Formula	Symmetry	System	Method	Remark	Result	experiment
Nb2Co2In	P4/mbm	-	LAK	doubtful: it includes the strain energy of another functional's geometry	formation energy 0.11 eV/atom	-
B2ClBr5	Pm	at 2 GPa	PET-MAD-S 1.6+D3(BJ) (machine-learned potential)	-	volume 25.1 Å³/atom	-
Au1 In3 Sc2	P3m1	-	DFT-PBEsol	-	volume 21.7 Å³/atom	-
Al2 Co1	I4/mmm	cell parameters taken from RuAl2	SCAN	-	magnetic moment 0.33 μB/atom	-
Ag2 Ca2 Ga7 La1	R-3m	cell parameters taken from Ca2LaAg2Al7	DFT-PBEsol	-	density of states within about 0.4 eV of the Fermi level 0.383 states/eV per atom	-
ordered In0.6Al0.4Sb	R3m	-	M08-SO	-	calculated smallest direct gap 2.064 eV; median energy of the optical transitions 5.041 eV	-
Y6FeBi2	P-62m	-	AM05	-	volume 27.0 Å³/atom	-
Ge2AlTaO6	R-3	-	DFT-HSE06	-	calculated smallest direct gap 3.574 eV	-
In2Sn	Fm-3m	-	rSCAN	doubtful: it includes the strain energy of another functional's geometry	formation energy 0.06 eV/atom	-
CsCl-type YSb	Pm-3m	-	DFT-PBEsol	doubtful	mean Fermi velocity 3.310 10⁵ m/s	-
H2 I4 La1 Y1	C2/m	-	PET-OMat-S+D3(BJ) (machine-learned potential)	-	formation energy -1.54 eV/atom	-
CaIrGaSn	Cmc21	at 1 GPa	DFT-r2SCAN	-	lattice constant a 4.270 Å; lattice constant b 10.54 Å; lattice constant c 7.244 Å; density 8.573 g/cm³; mean distance to the nearest neighbour 2.715 Å; shortest distance from Ga to its first shell of neighbours 2.605 Å	-
In1 Mg2 Ru1	P63/mmc	-	DFT-PBEsol	-	volume 19.1 Å³/atom	-
Fe7 Ni1	Fm-3m	-	SevenNet-l3i5 (machine-learned potential)	not the ground state	formation energy 0.01 eV/atom	-
Pb3HgTe4	P4/mmm	at 4 GPa	rMS-RPBEl	doubtful	refractive index at 589 nm 4.144; extinction coefficient at 589 nm 4.761	-
Ni3 Pb4 Pt2	P3m1	cell parameters taken from Pt2Ni3Sn4	MACE-MPA-0 (machine-learned potential)	-	elastic constant C44 55.68 GPa; Poisson's ratio (Hill average) 0.374; longitudinal speed of sound in a polycrystal 3.852 km/s; transverse speed of sound in a polycrystal 1.726 km/s; elastic Debye temperature 220.6 K	-
C5H4N2O3S2	P-1	at 4 GPa	r²SCAN+rVV10	-	hole mass (harmonic mean over directions) 1.440 m_e	-
monoclinic CBr4	C2/c	-	r²SCAN+rVV10	-	volume 29.2 Å³/atom	volume 31.88 Å³/atom (diffraction)
C1 Cr4 S1 Zn2	P-3m1	-	DFT-HSE06	not the ground state; doubtful: the cell isn't fully relaxed	magnetic moment 1.64 μB/atom	-
Cu2 S4 Si1 Sr1	I-4	-	HSEsol	-	calculated band gap 2.57 eV	Cu2 S4 Si1 Sr1 (trigonal): band gap 3.4 eV
Ge1 Hf2	I4/mcm	-3% uniaxial deformation along [110]	DFT-r2SCAN	-	lattice constant a 6.527 Å; lattice constant c 5.328 Å; density 12.58 g/cm³; mean distance to the nearest neighbour 2.757 Å; shortest distance from Ge to its first shell of neighbours 2.664 Å; longest distance from Ge to its first shell of neighbours 2.830 Å	unstrained Ge1 Hf2 (CuAl2 type, I4/mcm): a = 6.58, c = 5.37 Å
Mo1 Pt2 Sn1 Te8	P2/m	-	DFT-HSE06	-	density of states within about 0.4 eV of the Fermi level 0.299 states/eV per atom	-
ordered PdSe0.5S1.5	P21	-	MS2	-	calculated smallest direct gap 0.962 eV	-
CuAuSn	I4/mmm	+1.2% uniaxial strain along [100]	DFT-r2SCAN	-	density of states within about 0.2 eV of the Fermi level 0.284 states/eV per atom; energy relative to the unstrained cell 0.664 meV/atom; uniaxial stress, positive in tension 0.924 GPa	-
Al7 Co2 Ni3 Pt2	P4/mmm	cell parameters taken from Ir2Pt2Ni3Al7	DFT-r2SCAN	-	density of states within about 0.4 eV of the Fermi level 0.457 states/eV per atom; shear modulus (Hill average) 58.23 GPa; Young's modulus (Hill average) 154.8 GPa; elastic constant C11 197.3 GPa; elastic constant C12 115.7 GPa; elastic constant C13 140.2 GPa	-
MnNi3Co	I4mm	-	DFT-PBEsol	-	magnetic moment 1.37 μB/atom	-
ordered Sn0.6Ge0.4	Cm	-	DFT-HSE06	-	calculated band gap 0.00 eV	-
PbSnS2	Amm2	+2% biaxial strain in the (001) plane, other dimensions held	evGW@r²SCAN	doubtful: the k-points may have missed a band edge, or a crossing of bands	calculated smallest direct gap 1.740 eV	-
Co3 Ge1 Si2 Ti3	P-6	+3% uniaxial deformation along [0001]	SevenNet-0 (machine-learned potential)	-	energy relative to the unstrained cell 4.233 meV/atom; uniaxial stress, positive in tension 3.595 GPa	-
Al1 In4 N3 P2	Cm	-	DFT-PBEsol	-	density of states within about 0.2 eV of the Fermi level 0.049 states/eV per atom	-
ordered Cs0.5Rb0.5F2	I41/amd	-	DFT-PBEsol	-	shear modulus (Hill average) 14.10 GPa; Young's modulus (Hill average) 34.91 GPa; highest zone-centre vibration of the computed cell 379.6 cm⁻¹; energy relative to the Cmmm order -37.04 meV/atom; Poisson's ratio (Hill average) 0.238; longitudinal speed of sound in a polycrystal 3.080 km/s	-
CsK5Sb2	P3m1	-	DFT-r2SCAN	doubtful	hole mass (harmonic mean over directions) 1.748 m_e; elastic Debye temperature 143.0 K	-